DFT results

Calculations on KIrS₂ in R3m, no. 160 with GGA-PBEsol yield a V/N of 19.7 A^3/atom.
Calculations on 4H-carborundum (-2.4% biaxial strain in the (0001) plane) with GFN1-xTB (tight binding) yield a V/N of 10.9 A^3/atom. As measured, unstrained SiC (24-layer polytype, R3m) has a volume of 10.37 Å³/atom (diffraction).
With GGA-PBEsol, we obtain for VCr₃ in Fm3̄m, no. 225 a V/N of 11.5 A^3/atom.
Calculations on HgSnSeTe in P3m1, no. 156 with PET-OMat-S (machine-learned potential) yield a V/N of 35.9 A^3/atom.